DFT results

Cl$_{4}$Tc (space group P2/c, No. 13) | r2SCAN+rVV10 | ρ 3.27 g cm⁻³ | decomposition energy ΔE$_{d}$ (compound minus competing phases) -167 meV atom⁻¹ | crystal binding energy relative to isolated atoms 3.42 eV atom⁻¹; vs experimental value: Cl4Tc (Pbca): density 3.3 g/cm³
AsBeNa (space group P6$_{3}$/mmc, No. 194) | r2SCAN | average volume per atom 18.7 Å^3/atom; vs experimental value: volume 18.85 Å³/atom (diffraction)
defect chalcopyrite Ga$_{2}$S$_{4}$Zn | HSE06 | calculated minimum direct energy gap 3.60 eV
Cl$_{2}$OPd$_{2}$ (space group I4$_{1}$/amd, No. 141) | PBE | ρ 4.77 g cm⁻³ | decomposition energy ΔE$_{d}$ (compound minus competing phases) 35 meV atom⁻¹ | crystal binding energy relative to isolated atoms 3.15 eV atom⁻¹
CsAuSe (space group Cmcm) | HSEsol | calculated E$_{gap}$ 2.47 eV
B$_{2}$Co$_{3}$U (space group P6/mmm, No. 191) | r2SCAN | average volume per atom 10.7 Å^3/atom; vs experimental value: volume 10.89 Å³/atom (diffraction)
K$_{3}$S$_{2}$Se (space group P-62m, No. 189) | r2SCAN | clamped-ion dielectric permittivity ε(∞) 3.16
In$_{3}$Li$_{2}$ (space group P4/m, No. 83) | r2SCAN | bulk elastic modulus 38 GPa
Be$_{2}$H$_{5}$K (space group C2/c, No. 15) | HSE06 | average volume per atom 11.2 Å^3/atom
BaO$_{6}$Pa$_{2}$ (space group P6$_{3}$/mmc, No. 194) | r2SCANh | net magnetic moment μ 0.00 μ_B/atom
NaO$_{3}$RbSi (space group C2/m, No. 12) | r2SCAN | average volume per atom 16.7 Å^3/atom
Li4RuO5 (space group I4/m) | r2SCAN | bulk elastic modulus 97 GPa
CsF$_{3}$Pb (space group R3c, No. 161) | DD-r2SCANH with spin-orbit coupling | bandgap difference (lowest direct − fundamental, DD-r2SCANH) 0.03 eV
BeNi$_{3}$V$_{2}$ (space group P6$_{3}$/mmc, No. 194) | r2SCAN | bulk elastic modulus 198 GPa
BBeCr (space group Cmcm, No. 63) | PBE | average volume per atom 8.6 Å^3/atom
LiMn$_{3}$Te$_{4}$ (space group P-3m1, No. 164) | r2SCAN | enthalpy of formation -0.63 eV atom⁻¹